{"formula": "Ti2Tc3", "sg": "I4/mmm", "xc": "DFT (r2SCAN)", "product of λ and the phonons' mean square energy in r2SCAN, with any correction for spin-orbit coupling [meV²]": 134, "logarithmic mean energy of the phonons that couple in r2SCAN, with any correction for spin-orbit coupling [meV]": 23.3}
{"formula": "hexagonal YRh5", "sg": "P6/mmm, No. 191", "case": "(10-10) face", "xc": "DFT (r2SCAN)", "surface energy [J/m2]": 1.9}
{"formula": "LiHgPO4", "sg": "P-421m", "xc": "at 0 K, r2SCAN", "largest clamped Pockels coefficient r [pm/V]": 2.62, "largest clamped n³r over the permittivity along the field [pm/V]": 1.79, "clamped n³r in the best direction [pm/V]": 15.2}
{"formula": "orthorhombic MgCrO4", "sg": "Cmcm, No. 63", "xc": "DFT (r2SCAN)", "lattice thermal conductivity along a at 300 K by the Boltzmann equation in r2SCAN [W/(m K)]": 13.30, "lattice thermal conductivity along b at 300 K by the Boltzmann equation in r2SCAN [W/(m K)]": 8.29, "lattice thermal conductivity along c at 300 K by the Boltzmann equation in r2SCAN [W/(m K)]": 7.32, "free path beyond which half of the heat is carried at 300 K by the Boltzmann equation in r2SCAN [nm]": 22.7, "mean lattice thermal conductivity with one isotope of each element at 300 K by the Boltzmann equation in r2SCAN [W/(m K)]": 9.73, "share of the heat-carrying phonons' scattering that is by four-phonon collisions at 300 K by the Boltzmann equation in r2SCAN [%]": 8.4}
{"formula": "cubic Na2WO4", "xc": "r2SCANh", "formation energy [eV/atom]": -2.3, "experimental value": "formation enthalpy = -1542 kJ/mol (298 K, Kubaschewski's thermochemical tables)"}
{"formula": "β-TeO3", "xc": "hybrid DFT (HSE06)", "remark": "without LO-TO splitting", "highest zone-center phonon frequency [cm-1]": 895}
{"formula": "tetragonal La10Sn4O3", "sg": "I4/mmm, No. 139", "case": "wavelength: 555, thickness: 200", "xc": "DFT (PBEsol)", "least plasma energy over polarisations [eV]": 2.05, "ratio of the second-greatest to the greatest of the three principal plasma energies": 1, "reflectance at 555 nm [%]": 46, "plasmonic quality −ε1/ε2 at 555 nm": 0.08, "lightness L*": 74.5, "redness a*": 6}
{"formula": "MgFeGaO4", "sg": "Imma", "xc": "r2SCAN+U", "shear modulus [GPa]": 79, "Young's modulus [GPa]": 207}
{"formula": "Ca2ZnN2", "sg": "I4/mmm", "xc": "Boltzmann equation in r2SCAN", "share of the lattice thermal conductivity that is tunnelling between modes at 300 K by the Boltzmann equation in r2SCAN [%]": 1.72, "ratio of the best direction's lattice thermal conductivity to the worst's at 300 K by the Boltzmann equation in r2SCAN": 1.40, "lattice thermal conductivity in its worst direction at 300 K by the Boltzmann equation in r2SCAN [W/(m K)]": 10.66, "mean width of the phonons, as a share of their frequency, at 300 K by the Boltzmann equation in r2SCAN [%]": 1.44, "mean lattice thermal conductivity in r2SCAN at 300 K [W/(m K)]": 12.1}
{"formula": "cubic InAl3Sb4", "sg": "P-43m, No. 215", "xc": "DD-RSH-CAM with spin-orbit coupling", "calculated excess of the least direct gap over the band gap by DD-RSH-CAM [eV]": 0.00}
{"formula": "hexagonal TaMnSi", "sg": "P-62m, No. 189", "xc": "DFT (r2SCAN)", "volume [Å³/atom]": 14}
{"formula": "triclinic In5SnSb3Te", "sg": "P1, No. 1", "xc": "Boltzmann equation in r2SCAN+rVV10", "remark": "without scattering by electrons", "ratio of the best direction's lattice thermal conductivity to the worst's at 300 K by the Boltzmann equation in r2SCAN": 1.04, "lattice thermal conductivity in its worst direction at 300 K by the Boltzmann equation in r2SCAN [W/(m K)]": 5.58, "mean lattice thermal conductivity in r2SCAN with dispersion forces at 300 K [W/(m K)]": 5.69}